First-principles data

Q: What does PBEsol+D3(BJ) give for BaCaO2 (Pmma) (remark: doubtful: it includes the strain energy of another functional's geometry)?
A: The ΔH_mix relative to BaO (P63/mmc) and CaO (P63/mmc) is 179.8 meV per atom.

Task: estimate the DFT (LDA) result for SSe3Zr2 (No. 6) (remark: doubtful: it includes the strain energy of another functional's geometry).
Answer: ΔEf -1.43 eV per atom

Task: estimate the hybrid DFT (HSE06) result for Cu4O3 (I41/amd).
Answer: largest on-site spin moment 0.726 μB
In experiments on it, the ordered moment is 0.46 μB (single crystal, for Cu, single-crystal neutron diffraction).

Task: estimate the HSE03 result for Al4Cu2Fe (No. 139).
Answer: calculated band gap Eg 0.00 eV

Task: estimate the MS-PBEl result for Ga3I3SeTe2Zn3 (No. 157).
Answer: calculated smallest direct gap 1.363 eV

Task: estimate the RPA@r2SCAN result for Nb3Ta2Ti (No. 166).
Answer: ΔEf 0.15 eV per atom

Q: What does optPBE-vdW give for As3P (No. 164)?
A: The mean atomic volume is 25.8 Å3/atom.

Task: estimate the DFT (r2SCAN) result for Na2Be2SbAs (P-3m1) (2 + 2 superlattice).
Answer: mean atomic volume 20.9 Å3/atom